Simulation summary

formula  space group  system  observed  theory  remark  result
HfZr3O8  Pmm2  +2% biaxial strain in the (001) plane  -  PET-MAD-S 1.6 (machine-learned potential)  -  volume 11.6 Å³/atom
ThRu$_2$Si$_2$  I4/mmm, tetragonal  -  -  r2SCAN meta-GGA  -  density 9.436 g/cm³; mean distance to the nearest neighbour 2.556 Å; lattice constant a 4.210 Å; lattice constant c 9.739 Å; mean distance from the Si site to its 5 nearest neighbours 2.433 Å
Al$_2$NP  Ima2, orthorhombic  -  -  r2SCAN meta-GGA  -  highest zone-centre vibration of the computed cell 659.3 cm⁻¹; energy relative to the R3m order -31.37 meV/atom
Sn$_3$SiGe$_4$  Cm, monoclinic  uniaxially strained by -2.25% along [010]  -  DFT-LDA  -  density of states within about 0.2 eV of the Fermi level 0.120 states/eV per atom
double perovskite barium indium tantalate  -  -  -  r2SCAN meta-GGA  doubtful  hole mass (harmonic mean over directions) 1.387 m_e
MnFeIn$_4$O$_8$  F$\bar{4}$3m, cubic  (001) in-plane biaxial strain of +2%  -  MACE-MPA-0 (machine-learned potential)  not the ground state  energy relative to the unstrained cell 5.603 meV/atom; mean in-plane stress, positive in tension 3.193 GPa
Sn5S9Se  -  sheet, +3% biaxial strain in its plane  -  DFT (PBE)  -  hole mass (harmonic mean over directions) 0.499 m_e
Sr3PCl3  Pm-3m  on the lattice of Ca3PCl3  -  DFT (PBEsol)  doubtful  mean electronic relative permittivity 6.079; long-wavelength refractive index (mean over directions) 2.466
Ba$_2$SeI$_2$  Ibam, orthorhombic  -  -  MACE-MPA-0+D3(BJ) (machine-learned potential)  -  lowest optical phonon at the zone centre (negative if imaginary) -26.89 cm⁻¹
fcc copper  -  -  shear modulus 45 GPa (approximate), Young's modulus 130 GPa (fcc, 298 K), C11 170 GPa (fcc), C12 121.4 GPa (single crystal, 300 K)  DFT (PBEsol)  -  density of states within about 0.2 eV of the Fermi level 0.287 states/eV per atom; mean Fermi velocity 11.27 10⁵ m/s; shear modulus (Hill average) 65.74 GPa; Young's modulus (Hill average) 175.5 GPa; elastic constant C11 220.9 GPa; elastic constant C12 154.9 GPa
face-centered cubic platinum  -  -  bulk modulus 274.1 GPa (single crystal, 300 K, inelastic X-ray scattering)  DFT (PBEsol)  -  bulk modulus 293 GPa
Mn$_3$AlSi  Pm$\bar{3}$m, cubic  at a pressure of 10 GPa  -  DFT (PBE)  doubtful  density of states within about 0.2 eV of the Fermi level 0.983 states/eV per atom
Ti$_2$V$_2$GeSi  P4mm, tetragonal  same cell size and shape as Hf$_2$V$_2$GeSi  -  DFT (PBE)  -  mean distance to the nearest neighbour 2.645 Å; mean distance from the Ti site to its first shell of neighbours 2.932 Å
10H-carborundum  P3m1, trigonal  uniaxially strained by +2.4% along [1$\bar{1}$00]  unstrained SiC (2H, P63mc): band gap 3.3 eV (indirect)  HSE06@PBE  -  calculated band gap 2.77 eV
In$_3$AlP$_3$As  P3m1, trigonal  uniaxially strained by -0.75% along [0001]  -  HSE06 hybrid DFT  -  calculated band gap 1.49 eV
NaSrIn$_3$P$_4$  P$\bar{4}$3m, cubic  -  -  PBE+D4  -  elastic constant C44 9.36 GPa; Poisson's ratio (Hill average) 0.386; longitudinal speed of sound in a polycrystal 4.043 km/s; transverse speed of sound in a polycrystal 1.740 km/s; elastic Debye temperature 193.4 K